Calculated properties

According to r²SCAN+rVV10, PbZrO3 [R-3] has a volume of 16.3 Å³ per atom. Experimentally, PbZrO3 (Pbam) has a volume of 14.27 Å³/atom (100 K, diffraction).

At the HSE06 level, Pb4Mg2Se5Te [P-3m1] (-1.2% biaxial strain in the (11-20) plane) shows a volume of 26.9 Å³ per atom.